Simulation summary

- Zn<sub>2</sub>Cd<sub>3</sub>S<sub>3</sub>Se<sub>2</sub> (11-20) surface (R3m), 4.0 Å slab: AM05 E<sub>vac</sub> − E<sub>VBM</sub> 6.00 eV
- orthorhombic tridymite (SiO<sub>2</sub>) (C222<sub>1</sub>), (110) slab, 13.2 Å slab: GGA-PBE calculated band gap 1.55 eV [lab value: bulk SiO2 (amorphous): band gap = 8.9 eV (approximate)]
- BiSbSeTe2 (R3m), sheet, 1 layer: PBE+D3(BJ) (remark: doubtful) CBM depth below vacuum 4.37 eV
- CuNiO<sub>4</sub> (Imma): GGA-PBEsol cell volume per atom 10.6 Å3/atom
- Ta<sub>2</sub>ZrC<sub>3</sub> (Pmmn), C<sub>i</sub><sup>0</sup> center, periodic cell with 24 atoms: r²SCAN average DOS within approximately ±0.4 eV of the Fermi level 0.240 states/eV per atom
- SnHgSe2 (Cm), sheet, 3 layers: PBE+D3 electron effective mass 0.25 m_0
- Al<sub>2</sub>Co (001) surface (I4/mmm), 16.6 Å slab: r²SCAN E<sub>surf</sub> 1.82 J/m2
- AlFe<sub>2</sub>B<sub>2</sub> (Cmmm): PET-OMat-S (machine-learned potential) cell volume per atom 9.0 Å3/atom [lab value: volume = 9.28 Å³/atom (diffraction)]
- ZrTiSi2 (Pmc21), (010) surface, 10.4 Å film: GGA-PBE average DOS within approximately ±0.2 eV of the Fermi level 0.744 states/eV per atom
- GaInTe<sub>5</sub> (I-4): r²SCAN hole effective mass (harmonic mean over directions) 0.491 m_0
- AlBAs<sub>2</sub> (11-20) surface (R3m), 5.6 Å slab: revPBE+D3(BJ) calculated band gap 0.00 eV
- FeTeS (100) surface (Pmn2<sub>1</sub>), 5.4 Å slab: SevenNet-l3i5 (machine-learned potential) E<sub>surf</sub> 0.65 J/m2
- Mo<sub>2</sub>W (001) surface (Fmmm), 6.7 Å slab: WC calculated band gap 0.00 eV
- Ba2PtAuAs2 (P-6m2): BLYP (remark: doubtful) average DOS within approximately ±0.4 eV of the Fermi level 0.321 states/eV per atom
- In<sub>3</sub>Al<sub>5</sub>N<sub>4</sub>P<sub>4</sub> (Cm): PET-OMat-S (machine-learned potential) ΔH<sub>f</sub> -0.46 eV per atom
- NbTaSc<sub>2</sub>O<sub>8</sub> (Cm): r²SCAN (remark: doubtful: the cell and its end members may not have kept one structure) alloy formation enthalpy from the Cmc21 parent compounds ScTaO<sub>4</sub> and ScNbO<sub>4</sub> 1.184 meV/atom
- Ta3Mo2 (Fmmm), (010) surface, 9.2 Å film: GGA-PBEsol mean nearest-neighbor separation 2.720 Å, extent of the slab's atomic coordinates along the surface normal 6.863 Å, smallest interatomic separation 2.685 Å
- Mo<sub>4</sub>S<sub>5</sub>Te<sub>3</sub> (Pm): PBE+D3(BJ) average distance d<sub>avg</sub> from Te to the 3 nearest atoms 2.699 Å
- Ge<sub>4</sub>Si<sub>3</sub> (R3m): GGA-PBEsol a-axis lattice constant 3.932 Å, c 67.38 Å
- marcasite FeTe<sub>2</sub> (010) surface, 6.2 Å slab: GGA-PBEsol E<sub>surf</sub> 1.04 J/m2
- SnGe (110) surface (F-43m), H-terminated 10.8 Å slab: GGA-PBEsol E<sub>vac</sub> − E<sub>VBM</sub> 4.40 eV
- AuCa<sub>2</sub>N (P2<sub>1</sub>/m), O<sub>N</sub> center, 1 out of 8: LDA (remark: doubtful: it includes the strain energy of another functional's geometry) substitution energy E<sub>sub</sub> -4.50 eV
- Al<sub>3</sub>GaAs<sub>3</sub>Sb (010) surface (Cm), 10.2 Å slab: LDA mean nearest-neighbor separation 2.450 Å, extent of the slab's atomic coordinates along the surface normal 9.008 Å, smallest interatomic separation 2.393 Å
- Al<sub>12</sub>Mn (001) surface (Im-3), 7.4 Å slab: WC workfunction 4.00 eV
- SeS2 (C2), neutral S-on-Se antisite, 24-atom cell, Se-rich: PBE+D3(BJ) formation enthalpy -0.04 eV
- Ni<sub>2</sub>AsI (P-6m2): PET-OMat-S (machine-learned potential) incompressibility 79 GPa
- Ge<sub>3</sub>Si (Cm), v<sub>Si</sub><sup>0</sup> center (site 1 of 3), periodic cell with 36 atoms: HSEsol highest spin magnetic moment among all atomic sites 0.000 μ_B
- CoMo<sub>2</sub>S<sub>4</sub> (100) surface (C2/m), 11.3 Å slab: GGA-PBE calculated band gap 0.00 eV
- ZnMg<sub>2</sub>S<sub>3</sub> (11-20) surface (P-3m1), 7.3 Å slab: HSE06@PBE CBM depth below vacuum 3.34 eV
- Ga<sub>2</sub>In<sub>2</sub>SSe<sub>3</sub> (P3m1): MACE-MPA-0+D3(BJ) (machine-learned potential) elastic stiffness constant C<sub>44</sub> 9.55 GPa
- MoP (11-20) surface (P-6m2), 9.7 Å slab: GGA-PBE mean nearest-neighbor separation 2.425 Å, extent of the slab's atomic coordinates along the surface normal 8.396 Å, smallest interatomic separation 2.375 Å
- Al<sub>2</sub>Nb<sub>3</sub>TiC<sub>2</sub> (P3m1), P<sub>C</sub> center (next to 6 Nb), 1 out of 8: GGA-PBE (remark: doubtful: it includes the strain energy of another functional's geometry) substitution energy E<sub>sub</sub> 1.75 eV